Calculated properties

We ran r²SCAN+rVV10 on an AcCuSb₂(111) slab (P4/nmm) (remark: perhaps lowered by a distortion) and found that its surface formation energy is 0.9 J/m^2.
We ran r²SCAN+rVV10 on RbCu2Br3 (Pnma) and found that its G-modulus is 9 GPa and its tensile modulus is 24 GPa.
When the (105) surface of NdNi2Si2 (I4/mmm) (no spin) is calculated with DFT-r2SCAN, the WF is 3.7 eV.
We ran HSEsol on LaAlF₆ (R3̄m) and found that its V/N is 11 Å³/atom.
We ran r²SCAN+D4 on Hg(NO₃)₂ (Pa3̄) and found that its bulk modulus B0 is 30 GPa.
When Y4PdGa12 (Im-3m) is calculated with DFT-r2SCAN, the ρ is 6.83 g cm⁻³, the energy above the lowest-energy combination of other phases is -2 meV/atom, the cohesion energy is 3.86 eV atom⁻¹ and the total DOS at the Fermi energy is 0.19 per eV per atom.
We ran r²SCAN+rVV10 on a Mg₂TeSe(102) slab (I4̄2d) and found that its ionization potential is 6.1 eV.
We ran DFT-r2SCAN on Mn5Co8Ir2Si5 (I4/m) and found that its bulk modulus B0 is 241 GPa.
We ran DFT-r2SCAN on RbLaZnTe₃ (C2/m) and found that its formation energy from the elements is -1.4 eV atom⁻¹.
We ran r²SCAN+D4 on SbSeBr (P-3m1) and found that its V/N is 30 Å³/atom.
When the (110) surface of Ni4TlPb4Bi8 (P21) (no spin) is calculated with DFT-r2SCAN, the surface formation energy is 0.1 J/m^2.
When beta-CuI (P3̄m1) is calculated with DFT-r2SCAN, the ion-clamped dielectric constant (r²SCAN) is 5.27. As measured, CuI (zincblende, F-43m) has an electronic permittivity of 5.5.
When La₄Si₄O₁₃ (Pc) is calculated with DFT-r2SCAN, the total magnetic moment per atom is 0.0 μB per atom.
When Cs₁₅LiPd₈I₁₆Cl₃₂ (Cm) is calculated with HSEsol, the theoretical energy band gap is 2.0 eV.
When Pt6Cu3H (Pmmn) is calculated with DFT-r2SCAN, the theoretical energy band gap is 0.0 eV.
We ran DFT-r2SCAN on WN2 (Pa-3) and found that its formation energy from the elements is 0.2 eV atom⁻¹.
We ran DFT-r2SCAN on TaGeAs (P4/nmm) and found that its ρ is 10.74 g cm⁻³, its energy above the lowest-energy combination of other phases is 33 meV/atom, its cohesion energy is 5.29 eV atom⁻¹ and its total DOS at the Fermi energy is 0.26 per eV per atom.
We ran DFT-r2SCAN on V(O)⁰ in Li₃AlHfO₅ (Cm) (O-rich limit) and found that its energy of formation is 7.0 eV.
When Mg₃Mn₂Ti₅N₁₀ (Cm) is calculated with DFT-r2SCAN, the maximum local moment m_max is 3.56 Bohr magnetons, the Js is 0.00 T, the absolute spin polarisation at the Fermi level is 0.00 % and the energy gain of the FM state over the most stable alternative spin configuration is -8 meV per magnetic atom.
We ran DFT-PBEsol on Cr₃Ir₂Au₂ (I4/mmm) and found that its formation energy from the elements is 0.0 eV atom⁻¹.
We ran DFT-r2SCAN on a neutral N vacancy in AgZn19Ge20N40 (P1) and found that its change in total supercell magnetisation on introducing a vacancy is -1 Bohr magnetons.
When CdPdF₆ (R3̄) is calculated with r²SCAN+rVV10, the V/N is 13 Å³/atom. In the lab, CdPdF6 (R-3) shows a volume of 13.40 Å³/atom (diffraction).
We ran DFT-HSE06 on Ba₇BiCu₄Ir₄O₂₄ (P1) and found that its formation energy from the elements is -1.5 eV atom⁻¹.
When Li₃Ir₈Ge₅ (Pm3̄m) is calculated with DFT-PBEsol, the G-modulus is 97 GPa and the tensile modulus is 256 GPa.